B2 ZnTi by MS2 => density of states within about 0.4 eV of the Fermi level 0.685 states/eV per atom
BeCd3S2Se2 [Cmm2, orthorhombic] by r²SCAN => computed band gap 1.76 eV
rock-salt PbSe, (001) plane strained biaxially by +2%, remaining dimensions unchanged by revTPSS => energy relative to the unstrained cell 9.661 meV/atom, mean in-plane stress, positive in tension 2.526 GPa
SnSiO4 [I-4m2] by DFT-LDA => lowest optical phonon at the zone centre (negative if imaginary) 168.6 cm⁻¹, mean electronic relative permittivity 3.586, long-wavelength refractive index (mean over directions) 1.894, birefringence (extraordinary less ordinary index) 0.026
CoMnSr2O6 [Fm-3m, cubic], -2.4% uniaxial deformation along [110] by SevenNet-l3i5 (machine-learned potential) (remark: doubtful) => energy relative to the unstrained cell -8.355 meV/atom, uniaxial stress, positive in tension -0.570 GPa
stannite SnZnAg2Te4 by MACE-MPA-0 (machine-learned potential) => energy of formation -0.25 eV per atom
Mg3CdO4 [P-4m2, tetragonal] by GGA-PBEsol (remark: doubtful) => hole mass (harmonic mean over directions) 1.195 m_e
TiAlO3 [R3c] by PET-OMat-S (machine-learned potential) => volume 9.8 Å³ per atom
cubic perovskite AlLaO3, under +3.38% shear between [001] and [110] by GGA-PBE => mean electron mass 0.59 electron masses
ReSr3H7 [P6_3/mmc, hexagonal], -3% uniaxial deformation along [0001] by AM05 => mean electron mass 0.90 electron masses
LaYAl2O6 [I-42m], on the lattice of LaBiAl2O6 by GGA-PBEsol (remark: doubtful) => hole mass (harmonic mean over directions) 1.098 m_e
Si4Ge3C [P-43m, cubic], -1.5% uniaxial deformation along [111] by AM05 => volume 17.7 Å³ per atom
Ni2FeMn [Pmmm, orthorhombic] by SevenNet-0 (machine-learned potential) (remark: not the ground state) => volume 11.4 Å³ per atom
CrLiTe2 [P-3m1, trigonal] by HSE03 => largest spin moment on one atom 3.388 μB [measured: ordered moment 3.09 μB (for Cr, 1.8 K, neutron powder diffraction)]
YIn2ScN4 [P3m1, trigonal] by HSE => computed smallest direct gap 1.837 eV
TiK2F6 [P-3m1, trigonal] by GGA-PBE => computed band gap 5.03 eV